DFT results

## C$_{10}$H$_{6}$O$_{6}$ in No. 15, under an applied pressure of 6 GPa
r²SCAN+D3(BJ) results
volume: 8 Å³/atom
lab value: C10H6O6 (C2/c) at ambient pressure: volume = 10.47 Å³/atom (296 K, diffraction)

## Pd$_{4}$NiCuSn$_{2}$ in No. 47, +1.5% [010]/[001] shear strain
optB88-vdW results
density of states within about 0.2 eV of the Fermi level: 0.411 states/eV per atom

## ZnO in No. 186
DFT (r2SCAN) results
volume: 12 Å³/atom

## Nb$_{2}$Re$_{2}$S$_{5}$Te$_{3}$ in No. 156, (0001)-plane biaxial strain: +1%
HSE06+D3(BJ) results
calculated band gap: 0.0 eV

## ScAu$_{3}$O$_{6}$ in No. 2
SCAN+rVV10 results
hole mass (harmonic mean over directions): 2.187 m_e

## SrCdYTaO6 in F-43m, on the lattice of SrMgYTaO6
B3LYP results
calculated smallest direct gap: 3.857 eV

## Hf$_{3}$TiC$_{2}$S$_{2}$ in No. 164, P$\bar{3}$m1 chemical order, 20% hetero-pairs
AM05 results
remark: doubtful: it includes the strain energy of another functional's geometry
energy relative to the P3m1 order: -0.059 meV/atom

## Ca$_{2}$CrO$_{4}$ in No. 139, +1.5% [110]/[001] shear strain
SevenNet-l3i5 (machine-learned potential) results
energy relative to the unstrained cell: 0.518 meV/atom
shear stress: 0.909 GPa